* TiGe2O6 [Pbcn]: r2SCAN+U calculated band-gap energy 3.13 eV
* TaCo2As3 [Pn-3m]: r2SCAN+rVV10 calculated band-gap energy 0.00 eV
* Cu2CdSiS4 [I-42m]: r2SCAN+rVV10 calculated band-gap energy 1.42 eV; vs lab value: Cu2CdSiS4 (Pmn21): band gap = 2.52 eV (powder, UV/Vis/NIR diffuse reflectance)
* SrLa3Y3HfO12 [P1]: HSE06 calculated band-gap energy 6.11 eV
* ordered MnHg0.5Cd0.5 [Fm-3m]: r²SCAN calculated band-gap energy 0.00 eV
* ScCo2BeB2 [P6/mmm]: r²SCAN calculated band-gap energy 0.00 eV
* ordered CsGe0.5Si0.5 [P23]: HSE06 calculated band-gap energy 2.02 eV
* NiHfS3 [P21/m]: r2SCAN+rVV10 calculated band-gap energy 0.59 eV
* K7P3 [P63/mmc], no spin: r2SCAN+rVV10 calculated band-gap energy 0.28 eV
* NiScRhO5 [P21/c]: HSE06 calculated band-gap energy 0.64 eV
* Ni2SiTe4 [I4/mmm]: r2SCAN+rVV10 calculated band-gap energy 0.00 eV
* Rh2Se3 [R-3c]: r2SCAN+rVV10 calculated band-gap energy 0.00 eV
* GeV2O7 [Pnma]: r2SCAN+rVV10 calculated band-gap energy 1.78 eV
* MgBeSi2N4 [I-4]: HSE06 calculated band-gap energy 4.59 eV
* Na3Os2Sb5 [Pc], spin polarization neglected: r²SCAN calculated band-gap energy 0.11 eV
* 8H-SiC [P63mc]: HSE06 calculated band-gap energy 2.66 eV; vs lab value: band gap = 2.86 eV (8H, indirect, exciton gap)
* Y2Co2Se5 [P-1]: r2SCAN+rVV10 calculated band-gap energy 0.00 eV
* TiW2O6 [P21/c]: r2SCAN+U calculated band-gap energy 0.00 eV
* Gd2V2O7 [P-1]: r2SCAN+U calculated band-gap energy 1.11 eV
* CsFeO2 [Fd-3m]: HSE06 calculated band-gap energy 4.98 eV
* Dy2MgS4 [Pbam]: HSE06 (remark: 4f levels left out) calculated band-gap energy 1.95 eV; vs lab value: Dy2MgS4 (monoclinic): band gap = 2.38 eV (single crystal)
* NaAgCuAuS2 [I-4m2]: HSE06 calculated band-gap energy 2.16 eV
* MoB2O6 [Pmn21]: HSE06 calculated band-gap energy 4.07 eV
* cubic pyrochlore Ca2Os2O7: r²SCAN calculated band-gap energy 0.54 eV; vs lab value: Ca2Os2O7 (weberite, orthorhombic, Imma): band gap = 0.24 eV (20 K, optical reflectance)